Calculated properties

In experiments on CePt (Cmcm), the volume is 23.78 Å³/atom (diffraction). DFT (PBE) gives CePt (space group Pm-3m, No. 221) a volume of 23 Å³ per atom.
r2SCAN+D4 predicts that LaTeI (space group Pnma, No. 62) has a volume of 39 Å³ per atom.
HSEsol predicts that BiCuTeBr2 (space group Pnma, No. 62) has a volume of 27 Å³ per atom.
DFT (r2SCAN) predicts that BaAu2Ge2 (space group I4/mmm, No. 139) has a volume of 23 Å³ per atom.
PBE+U gives CsTlMnCl6 (space group F-43m, No. 216) a volume of 32 Å³ per atom.
DFT (PBE) predicts that Cs2TlVS4 (space group I-42m, No. 121) has a volume of 34 Å³ per atom.
DFT (r2SCAN) predicts that YNb2Si2 (space group P4/mbm, No. 127) has a volume of 18 Å³ per atom.
DFT (r2SCAN) gives CdPt3O6 (space group Cmmm, No. 65) a volume of 12 Å³ per atom.
DFT (r2SCAN) gives NiAuBi2 (space group P-3m1, No. 164) a volume of 22 Å³ per atom.
In experiments on SrAl2O(BO3)2 (R32), the volume is 13.84 Å³/atom (diffraction). DFT (r2SCAN) predicts that SrAl2O(BO3)2 (space group R32) has a volume of 14 Å³ per atom.
In the lab, BiMn2O5 (Pbam) shows a volume of 11.59 Å³/atom (diffraction). r2SCAN+U gives mullite-type BiMn2O5 a volume of 12 Å³ per atom.
r2SCANh gives NaSbO2 (space group C2/c, No. 15) a volume of 15 Å³ per atom.